According to MACE-MPA-0 (machine-learned potential), InGaO3 (P63/mmc) has a mean atomic volume of 12.0 Å³/atom. In the lab, InGaO3 (P63/mmc) shows a volume of 11.42 Å³/atom (diffraction).